* In6P5As in P3m1: GFN1-xTB (tight binding) bulk modulus 65 GPa
* InGa2As3 in P3m1: PET-OMat-S+D3(BJ) (machine-learned potential) bulk modulus 60 GPa
* α-cristobalite GeO2: DFT (PBEsol) bulk modulus 20 GPa; vs expt.: GeO2 (P42/mnm): bulk modulus = 259 GPa (single crystal, ultrasonics)
* SnSi11 in Cm: PET-OMat-S (machine-learned potential) bulk modulus 80 GPa
* TaNb2Ru9 in P4/mmm: PET-MAD-S 1.6 (machine-learned potential) bulk modulus 240 GPa
* zinc-blende SiGe in F-43m: DFT (r2SCAN) bulk modulus 84 GPa
* Au4NBr in P-43m: revPBE bulk modulus 44 GPa
* WZ GaAs: DFT (PBEsol) bulk modulus 71 GPa; vs expt.: GaAs (F-43m): bulk modulus = 74.9 GPa (300 K)
* Ga2AlSb3 in Imm2: DFT (PBEsol) bulk modulus 53 GPa
* Ga4P2AsSb in P-42m: SevenNet-0 (machine-learned potential) bulk modulus 61 GPa
* Tl4HfSnF12 in P-3m1: MACE-MPA-0 (machine-learned potential) bulk modulus 24 GPa
* SnCdAs2 in R-3m: DFT (LDA) bulk modulus 77 GPa
* PtCu3 in Pm-3m: DFT (r2SCAN) bulk modulus 191 GPa
* TaCrO4 in Cmmm: DFT (PBE) bulk modulus 213 GPa; vs expt.: TaCrO4 (alloy, P42/mnm): bulk modulus = 181 GPa
* SnGeSi8C10 in R3m: DFT (PBEsol) bulk modulus 206 GPa
* AlInTe3 in P63/mmc: SevenNet-0 (machine-learned potential) bulk modulus 41 GPa
* ScIn3N4 in P3m1: DFT (r2SCAN) bulk modulus 142 GPa
* TiSnN2 in Ima2: PET-OMAD-S (machine-learned potential) bulk modulus 96 GPa
* rock salt HfN in Fm-3m: DFT (LDA) bulk modulus 311 GPa; vs expt.: bulk modulus = 306 GPa (rock salt, from single-crystal elastic constants)
* Ga4AsPSb2 in Pm: DFT (PBE) bulk modulus 54 GPa
* GaNiAs in F-43m: SevenNet-0 (machine-learned potential) bulk modulus 105 GPa
* AlLuN2 in P4/mmm, in the ScAlN2 lattice: DFT (PBEsol) bulk modulus 328 GPa
* AlZnPd in F-43m: DFT (PBE) bulk modulus 99 GPa
* Ga6AlSb3As4 in R3m: PET-OMat-S (machine-learned potential) bulk modulus 52 GPa
* SnPbGe2 in R3m: SevenNet-l3i5 (machine-learned potential) bulk modulus 48 GPa
* Cu2NiCo in R-3m: EAM (force field) bulk modulus 142 GPa
* InBP2 in R3m: PET-OMat-S (machine-learned potential) bulk modulus 83 GPa
* Ca6SrGe in P4/mmm: SevenNet-0 (machine-learned potential) bulk modulus 18 GPa
* Al2PAs in R3m: SevenNet-0+D3(BJ) (machine-learned potential) bulk modulus 87 GPa
* Co3PbC in Pm-3m: DFT (PBE) bulk modulus 181 GPa
* 2H-CuInO2 in P63/mmc: DFT (PBE) bulk modulus 120 GPa
* W7Al in P2/m: GFN1-xTB (tight binding) bulk modulus 261 GPa